We ran r²SCAN+rVV10 on K₂ZnAc₂S₅ [P3m1] and found that its average volume per atom is 28.5 Å3/atom.
When Zr₂Cr₃Ni [P6₃/mmc] (non-spin-polarized) is calculated with r²SCAN+rVV10, the average volume per atom is 14.5 Å3/atom.
We ran r²SCAN+rVV10 on SrCd₂I₆ [P3̄1m] and found that its average volume per atom is 39.3 Å3/atom.
We ran DFT-PBE on LaAgSn [P6₃mc] and found that its average volume per atom is 27.0 Å3/atom.
We ran DFT-r2SCAN on CaIrSi₃ [I4mm] and found that its average volume per atom is 17.3 Å3/atom.
When Na₂PtF₄ [P4/mmm] is calculated with DFT-HSE06, the average volume per atom is 14.7 Å3/atom.
We ran r²SCAN+rVV10 on La3SbSe2 [I4/mmm] and found that its average volume per atom is 30.4 Å3/atom.
We ran DFT-r2SCAN on Mn₃PN₄ [I4̄2m] and found that its average volume per atom is 10.9 Å3/atom.
When Ba3Ag2C6S4 [R-3m] is calculated with r²SCAN+rVV10, the average volume per atom is 20.0 Å3/atom.
We ran DFT-r2SCAN on Li₃O₃(O₂)₂ [Imm2] and found that its average volume per atom is 10.0 Å3/atom.
When Mn₄NF₅ [Cmmm] is calculated with r²SCAN+U, the average volume per atom is 12.8 Å3/atom.
Measurements on B2O3 (P3121) find a volume of 9.05 Å³/atom (diffraction). When B₂O₃ [C2/c] is calculated with r²SCAN+rVV10, the average volume per atom is 9.5 Å3/atom.